DFT results

According to DFT-LDA, SrTiO2Se in Pmm2 (at 7.5 GPa) has a minimum optical phonon frequency ω_min at the Γ point (imaginary modes negative) of -124.2 1/cm. Measurements on FeNaO2 (Pna21) find a volume of 13.60 Å³/atom (diffraction). According to CHGNet 0.3.0 (machine-learned potential), FeNaO2 in C2/m, No. 12 (remark: doubtful) has an average volume per atom of 11.0 Å³/atom. At the PET-OMat-S (machine-learned potential) level, ordered In0.2Ga0.4Al0.4N in R3m, No. 160 shows a B0 of 162 GPa. At the DFT (PBEsol) level, hcp K (remark: doubtful) shows a mean nearest-neighbor separation of 4.645 angstrom, an a of 4.652 angstrom and a minimum K–neighbor distance d_min of 4.645 angstrom.